Computed values

[GGA-PBEsol] Ag2ClBr in I-42d, I substituting for Cl, 1 in 8: theoretical widest gap near the Fermi level = 0.956 eV, theoretical gap between filled and empty levels = 0.956 eV
[r2SCANh] GeGa4Se7 in Pc, Sb substituting for Se (site 2 of 7), 1 in 28: theoretical widest gap near the Fermi level = 1.252 eV, theoretical gap between filled and empty levels = 1.013 eV, net spin moment of the cell = 1 μB, largest spin moment on one atom = 0.281 μB
[vdW-DF-C09] Sr3GeO5 in I4/mcm, In substituting for Ge, 1 in 4: theoretical widest gap near the Fermi level = 2.809 eV, theoretical gap between filled and empty levels = 0.000 eV
[r2SCAN+D3(BJ)-ATM] cinnabar-type mercuric selenide in P3_221: theoretical widest gap near the Fermi level = 1.177 eV, theoretical gap between filled and empty levels = 1.177 eV [observed: HgSe (F-43m): band gap 0.0 eV (zero-gap material)]
[r2SCAN+D4] Bi1 Lu1 O6 Sr2 in C2/m, neutral Lu-on-Sr antisite (Lu_Sr), simulation box of 30 atoms: theoretical widest gap near the Fermi level = 2.439 eV, theoretical gap between filled and empty levels = 0.193 eV
[r²SCAN] Cs2Au2SnS4 in Fddd, neutral S vacancy, 36-atom cell: theoretical widest gap near the Fermi level = 2.217 eV, theoretical gap between filled and empty levels = 2.217 eV
[DD-RSH-CAM] thortveitite-type lutetium pyrosilicate: theoretical widest gap near the Fermi level = 8.677 eV, theoretical gap between filled and empty levels = 8.677 eV [observed: optical gap 7.15 eV (10 K, exciton peak in synchrotron VUV luminescence excitation)]
[r2SCAN0] Hg1 S6 Zn5 in P3m1: theoretical widest gap near the Fermi level = 2.952 eV, theoretical gap between filled and empty levels = 2.952 eV
[LMBJ] barium indate (Ba2In2O5) in Ima2, Tl atom occupying an In lattice site (Tl_In) (4-fold site), dopant: Tl, 25%: theoretical widest gap near the Fermi level = 2.221 eV, theoretical gap between filled and empty levels = 2.221 eV [observed: Ba2In2O5 (Ima2): optical gap 2.94 eV (at an unstated temperature, by diffuse reflectance spectroscopy, on a polycrystal)]
[HSE06@PBE] Al4N3P in Pm, Si substituting for N (site 2 of 3), 1 in 12: theoretical widest gap near the Fermi level = 0.842 eV, theoretical gap between filled and empty levels = 0.842 eV, net spin moment of the cell = 1 μB, largest spin moment on one atom = 0.178 μB
[DD-r2SCANH] Cs2 F5 In1 in P4/mmm, neutral F monovacancy (V_F) (5-fold site), simulation box of 32 atoms: theoretical widest gap near the Fermi level = 5.267 eV, theoretical gap between filled and empty levels = 4.655 eV, net spin moment of the cell = 1 μB, largest spin moment on one atom = 0.146 μB
[M05] Al3 Ga2 In3 P8 in Cm, Tl atom occupying an In lattice site (Tl_In) (site 2 of 3), site fraction 1/6: theoretical widest gap near the Fermi level = 2.899 eV, theoretical gap between filled and empty levels = 2.899 eV
[HSE06+D3(BJ)] WMoSe2Te2 in Pmm2, I substituting for Te (next to 3 W), 1 in 8: theoretical widest gap near the Fermi level = 0.770 eV, theoretical gap between filled and empty levels = 0.000 eV
[HSE] 2H-tin(IV) sulfide in P-3m1, Li atom occupying a Sn lattice site (Li_Sn), dopant: Li, 11.1% (remark: doubtful: the moment doesn't fit the electron count, so bands are partly filled on this k-mesh): theoretical widest gap near the Fermi level = 1.326 eV, theoretical gap between filled and empty levels = 0.000 eV, net spin moment of the cell = 0.753 μB, largest spin moment on one atom = 0.112 μB [observed: SnS2 (P-3m1): band gap 2.1 eV (n-type)]
[r²SCAN] Ag1 Cl6 Co1 Rb2 in Fm-3m, Sn atom occupying a Co lattice site (Sn_Co), site fraction 1/4: theoretical widest gap near the Fermi level = 0.763 eV, theoretical gap between filled and empty levels = 0.000 eV
[HSE] Si2N2O in Cmc21, Mn substituting for Si, 1 in 16: theoretical widest gap near the Fermi level = 2.312 eV, theoretical gap between filled and empty levels = 2.312 eV, net spin moment of the cell = 3 μB, largest spin moment on one atom = 2.590 μB
[r2SCAN+D4] H1 I1 Na2 S1 in P-1, Se atom occupying a S lattice site (Se_S), site fraction 1/6: theoretical widest gap near the Fermi level = 4.027 eV, theoretical gap between filled and empty levels = 4.027 eV
[optB88-vdW] Al3 N8 Sc5 in P4mm, neutral Sc monovacancy (V_Sc) (site 3 of 4), simulation box of 32 atoms: theoretical widest gap near the Fermi level = 0.443 eV, theoretical gap between filled and empty levels = 0.000 eV
[WC] Al1 As1 In1 P1 in I2_12_12_1, Sb atom occupying an As lattice site (Sb_As), site fraction 1/10: theoretical widest gap near the Fermi level = 1.131 eV, theoretical gap between filled and empty levels = 1.131 eV
[r2SCAN+rVV10] In3 N7 Sc4 in Immm, neutral Sc monovacancy (V_Sc) (site 1 of 2), simulation box of 28 atoms: theoretical widest gap near the Fermi level = 2.236 eV, theoretical gap between filled and empty levels = 0.000 eV
[PBEsol+D3(BJ)] Ge1 S2 Se4 Sn2, Bi atom occupying a Sn lattice site (Bi_Sn) in a sheet, dopant: Bi, 7.14%: theoretical widest gap near the Fermi level = 0.620 eV, theoretical gap between filled and empty levels = 0.000 eV
[MS0] Ag1 As5 Ba8 in I-4, neutral Ag-on-As antisite (Ag_As) (site 2 of 2), simulation box of 28 atoms: theoretical widest gap near the Fermi level = 0.695 eV, theoretical gap between filled and empty levels = 0.049 eV
[r²SCAN] Ca1 Pb1 S4 Sr2 in P2/m, Al atom occupying a Pb lattice site (Al_Pb), dopant: Al, 16.7%: theoretical widest gap near the Fermi level = 1.526 eV, theoretical gap between filled and empty levels = 0.659 eV
[HSE] Ag2 Al2 S1 Se3 in C2, Te atom occupying a S lattice site (Te_S), site fraction 1/4: theoretical widest gap near the Fermi level = 2.319 eV, theoretical gap between filled and empty levels = 2.319 eV